{"formula": "S2 Te1", "sg": "P41212", "xc": "PBEsol", "remark": "doubtful", "static dielectric constant κ": 51}
{"formula": "LiVF6 (lithium vanadium fluoride)", "sg": "C2/m", "case": "+2.4% [001] uniaxial strain", "xc": "PBEsol", "remark": "doubtful: two programs disagree under PBEsol", "static dielectric constant κ": 8}
{"formula": "K2RbBiF6 (potassium rubidium bismuth fluoride)", "sg": "R3", "xc": "PBEsol", "static dielectric constant κ": 6}
{"formula": "CsAgMgTe2 (cesium silver magnesium telluride)", "sg": "I-4m2", "xc": "PBEsol", "static dielectric constant κ": 11}
{"formula": "InB4PSb4", "sg": "I-4", "xc": "r²SCAN", "static dielectric constant κ": 14}
{"formula": "Be1 Mg3 S2 Se1 Te1", "sg": "Cm", "case": "+1.6% uniaxial deformation along [010], cell otherwise fixed", "xc": "PBEsol", "static dielectric constant κ": 8}
{"formula": "Al1 B1 Ga1 P3", "sg": "P3m1", "xc": "PBEsol", "remark": "doubtful", "static dielectric constant κ": 11}
{"formula": "Ba4 H4 Se1 Te1", "sg": "Cmmm", "xc": "r²SCAN", "static dielectric constant κ": 14}
{"formula": "MgCdZn3S5 (magnesium cadmium zinc sulfide)", "sg": "R3m", "case": "+2% [1-100] uniaxial strain", "xc": "PBEsol", "static dielectric constant κ": 9}
{"formula": "PdHgF6 (palladium mercury fluoride)", "sg": "R-3", "xc": "r²SCAN", "static dielectric constant κ": 7}
{"formula": "Ba2CaPbSe4 (barium calcium lead selenide)", "sg": "P2/m", "xc": "r²SCAN", "static dielectric constant κ": 19}
{"formula": "Ge1 O5 Y2", "sg": "Cmc21", "case": "biaxial ε∥ = -1%, (001) plane", "xc": "PBEsol", "static dielectric constant κ": 14}
{"formula": "Ba6 S6 Se2 Zr1", "sg": "Fm-3m", "xc": "r²SCAN", "static dielectric constant κ": 14}
{"formula": "Mg3HgS4", "sg": "P-43m", "xc": "PBEsol", "static dielectric constant κ": 9}
{"formula": "BeCd2ZnTe4 (beryllium cadmium zinc telluride)", "sg": "R3m", "xc": "PBEsol", "remark": "doubtful", "static dielectric constant κ": 11}
{"formula": "Rb3AsO4", "sg": "P63", "xc": "r²SCAN", "static dielectric constant κ": 5}
{"formula": "K2 S3 Se1 Ta2", "sg": "P3m1", "xc": "r²SCAN", "remark": "doubtful", "static dielectric constant κ": 11}
{"formula": "Li1 N1 S1 Th1", "sg": "R-3m", "case": "in the LiThNSe lattice", "xc": "r²SCAN", "static dielectric constant κ": 19}
{"formula": "Al1 As2 Ga3 P2", "sg": "Fmm2", "case": "shear strain of +3.6% between the [010] and [001] directions", "xc": "PBEsol", "remark": "doubtful", "static dielectric constant κ": 13}
{"formula": "Sc2MgSe4 (scandium magnesium selenide)", "sg": "R3m", "xc": "PBEsol", "static dielectric constant κ": 21}
{"formula": "Ag2 Mg1 S2 Se2 Si1", "sg": "Pc", "xc": "PBEsol", "remark": "doubtful", "static dielectric constant κ": 9}
{"formula": "NaLiMgCl4 (sodium lithium magnesium chloride)", "sg": "P2/m", "xc": "PBEsol", "static dielectric constant κ": 6}
{"formula": "K2 O6 Te1 Ti1", "sg": "Fm-3m", "xc": "PBEsol", "static dielectric constant κ": 37}
{"formula": "Ba3In2O6 (barium indium oxide)", "sg": "I4/mmm", "xc": "r²SCAN", "static dielectric constant κ": 22}
{"formula": "RbBe2F5 (rubidium beryllium fluoride)", "sg": "C2", "case": "shear strain of +2.25% between the [001] and [010] directions", "xc": "PBEsol", "static dielectric constant κ": 5}
{"formula": "Al1 B1 Ga3 P5", "sg": "Imm2", "xc": "PBEsol", "remark": "doubtful", "static dielectric constant κ": 12}
{"formula": "Sr3BAsO3", "sg": "P63/mmc", "xc": "r²SCAN", "static dielectric constant κ": 11}
{"formula": "Cu4 Lu4 O4 S1 Se3", "sg": "P4mm", "xc": "PBEsol", "remark": "doubtful", "static dielectric constant κ": 21}
{"formula": "ZnS (zinc sulfide)", "sg": "P63mc", "case": "pressure: 10 GPa", "xc": "PBEsol", "static dielectric constant κ": 8, "measured": "ZnS (F-43m) at ambient pressure: static permittivity = 8.9 (300 K, oscillator fit to infrared reflectivity)"}
{"formula": "As2 B5 Sb3", "sg": "Imm2", "xc": "PBEsol", "remark": "doubtful", "static dielectric constant κ": 11}
{"formula": "Mg3STe2", "sg": "Imm2", "xc": "r²SCAN", "static dielectric constant κ": 7}
{"formula": "LN-type ZnTiO3", "case": "-1.5% [0001] uniaxial strain", "xc": "r²SCAN", "static dielectric constant κ": 35, "measured": "unstrained ZnTiO3 (ilmenite, R-3): static permittivity = 19 (ceramic, microwave, 10 GHz)"}